DFT results

[HSE06] AuCsTe in Pmma, No. 51: calculated band gap = 1.8 eV
[r²SCANh] SnZn24Mg7O32 in P1, No. 1: calculated band gap = 1.8 eV
[HSE06] Al31Ba16BO64 in P1, No. 1: calculated band gap = 5.7 eV
[r²SCAN+rVV10] In7PtMg16Cu8Se32 in P1, No. 1: calculated band gap = 0.0 eV
[HSE06] CeHCl2 in P6_3/mmc, No. 194: calculated band gap = 4.3 eV
[HSE06] α-VNaO3: calculated band gap = 4.9 eV; vs measured: band gap = 3.1 eV (powder, 295 K, diffuse reflectance)
[HSE06] In2SrTe2Se2 in Cccm, No. 66: calculated band gap = 2.1 eV
[HSE06] Ag2ZnGeTeS3 in Cm: calculated band gap = 1.1 eV
[HSE06] InMg2AgS4 in Cm, No. 8: calculated band gap = 1.7 eV
[HSE06] GaCdCuS3 in C222_1, No. 20: calculated band gap = 1.9 eV
[HSE06] Y15MnO32 in Cm, No. 8: calculated band gap = 3.4 eV
[HSE06] TiCaLi2O4 in I-42m, No. 121: calculated band gap = 6.2 eV